Simulation summary

germanium disulfide in P42/nmc / r2SCAN+D4 / step in the vacuum level across a free layer 0.00 eV
CsCl-type PrZn / r²SCAN (remark: 4f moments left out) / net magnetic moment 0.00 μB/atom
Ge3SbI5 in P3m1 / r2SCAN+rVV10 / volume 35.2 Å³/atom
Fe(OH)2F in Cc / a study of an altermagnet's splitting in HSE06 (with r2SCAN's k-mesh correction) / mean altermagnetic splitting in HSE06 0.046 eV
Cs3Mo3S7 in P-6 / a learned potential, on a structure that the potential relaxed and DFT didn't / volume by a learned potential, on a structure that it relaxed and DFT didn't 26.63 Å³ per atom / formation energy by a learned potential, on a structure that it relaxed and DFT didn't -0.997 eV per atom / energy above rivals by a learned potential, on a structure that it relaxed and DFT didn't 76 meV per atom
K3LiO2 in Ibam / HSE / formation energy -1.02 eV/atom
KYTe2 in R-3m / r²SCAN / theoretical band gap 1.68 eV
LuHfS2 in P63/mmc / GGA-PBE / theoretical band gap 0.00 eV
Na2Ca2Ta3O10 in I4/mmm / r²SCAN / formation energy -2.97 eV/atom
K3AgS2 in P42/mcm / HSEsol / theoretical band gap 3.05 eV
Mn4O7 in P-1 / r2SCAN+U / density 5.00 g/cm³
BaRhAsF in P4/nmm / r²SCAN / volume 20.6 Å³/atom
Cu2Ti3O7 in C2/m / HSE / formation energy -2.47 eV/atom
CsLi(BF4)2 in R-3 / HSE / theoretical least direct gap 10.18 eV / density 2.91 g/cm³ / energy above competing phases 12 meV/atom
LiMnAs in P4/nmm / r²SCAN / largest atomic moment 3.80 μB / magnetisation 0.00 T; vs observed: ordered moment = 3.72 μB (tetragonal, antiferromagnetic, for Mn, 1.6 K, neutron powder diffraction)
ordered In0.25Ga0.5Al0.25Sb in I-4 / HSE / theoretical band gap 0.96 eV
Eu(PF6)Br in R3m / r2SCAN+U, with Eu²⁺ and U = 5 eV / band gap with the 4f electrons by r2SCAN+U 4.17 eV
MnTcI6 in P-62m / r2SCAN+U+rVV10 / largest atomic moment 4.50 μB / magnetisation 0.00 T / lead of parallel spins over the best other order -58 meV per magnetic atom
Ca2V3O5 in P42/m / r²SCAN / net magnetic moment 0.00 μB/atom
Fe9V3O16 in P2/m / r2SCAN+U / net magnetic moment 0.11 μB/atom
PtTl2 in I4/mcm / r²SCAN / formation energy -0.10 eV/atom
KSrCl3 in Cmcm / r2SCAN+rVV10 / density 2.61 g/cm³ / energy above competing phases 36 meV/atom / cohesive energy 4.01 eV/atom
GaRhI6 in F222, gap: HSE06, wavelength: 589, thickness: 500 / r2SCAN+D4 with independent particles and HSE06's gap / electronic permittivity by independent particles 6.78
Sc3CNF2 in P21/m / r2SCAN+rVV10 / shear modulus 50 GPa / Young's modulus 124 GPa